In the lab, IrSn (P63/mmc) shows a volume of 19.05 Å³/atom (diffraction). GGA-PBEsol predicts that IrSn (space group R-3m, no. 166) has an average volume per atom of 17.5 Å3/atom.
HSE gives CaCdO6SeZn (space group R3, no. 146) an optical reflectivity at a wavelength of 589 nm of 9.660 %, a real refractive index (589 nm) of 1.902, an optical extinction coefficient at a wavelength of 589 nm of 0.000, a real refractive index (193 nm) of 2.035 and an optical extinction coefficient at a wavelength of 193 nm of 0.341.